DFT results

At the MS2 level, CdSe2Sn in P4/mmm (remark: doubtful) shows an average band velocity magnitude at E_F of 6.852 10⁵ m/s.
At the rigid-ion Morse (force field) level, Ba2ZrTiO6 in Fm-3m (+1% uniaxial strain along [001]) shows a V/N of 13.8 A^3/atom.
According to PET-OMat-S (machine-learned potential), MoN2Ta in P3m1 has a Voigt–Reuss–Hill shear modulus of 42.08 GPa, an E_VRH of 119.3 GPa, an elastic tensor component C11 of 269.0 GPa, an elastic tensor component C12 of 189.6 GPa, an elastic tensor component C13 of 209.6 GPa and an elastic tensor component C33 of 522.2 GPa.
According to DFT (LDA), Ru3Pt in Pm-3m (on the lattice of Fe3Pt) has a density of electronic states g(E) within roughly 0.2 eV on either side of the Fermi level of 0.689 states/eV per atom and an average band velocity magnitude at E_F of 8.456 10⁵ m/s.
According to DFT-PBEsol, SrFe2O3 in Cmmm has a V/N of 12.8 A^3/atom.
According to DFT-PBEsol, Co2Al5 in P63/mmc (+2.4% biaxial strain in the (0001) plane) has a V/N of 14.0 A^3/atom. In the lab, unstrained Co2Al5 (P63/mmc) shows a volume of 13.67 Å³/atom (diffraction).
According to DFT-PBEsol, AlN2Sc in P4/mmm (remark: doubtful) has an average high-frequency dielectric constant of 10.53.
At the PET-MAD-S 1.6 (machine-learned potential) level, HfPt2TaTe8 in P2/m (remark: doubtful: it relaxed to a cell whose proportions differ from the given one's by over 8%) shows a V/N of 29.0 A^3/atom.
According to DFT-PBEsol, La2YAl3O9 in Cmmm (+2.4% biaxial strain in the (001) plane) has a first-shell Al bond distance (max.) of 1.933 Å and a relative change in the (001) interplanar spacing of -1.564 %.
According to DFT (r2SCAN), c-O2Zr has a theoretical smallest direct gap of 4.353 eV. Measurements on O2Zr (monoclinic, P21/c) find a smallest direct gap of 5.3 eV (electron energy loss spectroscopy).
At the GFN1-xTB (tight binding) level, rock-salt GaP in Fm-3m shows a V/N of 18.6 A^3/atom. In the lab, GaP (F-43m) shows a volume of 20.24 Å³/atom (diffraction).
At the PBEsol+D3 level, Ga8N5P3 in P3m1 shows a density of electronic states g(E) within roughly 0.4 eV on either side of the Fermi level of 0.256 states/eV per atom.
At the optB86b-vdW level, MoO9TeW in P-3m1 (P-3m1-type order, 0% pairs of dissimilar atoms) (remark: doubtful: it includes the strain energy of another functional's geometry) shows a heat of formation of -1.73 eV/atom.
At the DFT-PBE level, Ru5Ta3W2 in P2/m shows a min. W–1NN distance of 2.627 Å and a first-shell W bond distance (max.) of 2.999 Å.
At the DFT-PBEsol level, AsNi in P63/mmc (input structure: wurtzite (B4)) (remark: doubtful) shows a density of electronic states g(E) within roughly 0.2 eV on either side of the Fermi level of 0.768 states/eV per atom and an average band velocity magnitude at E_F of 5.086 10⁵ m/s.
At the r²SCAN+rVV10 level, TaSnSe4 in P-6m2 shows a heat of formation of -0.50 eV/atom.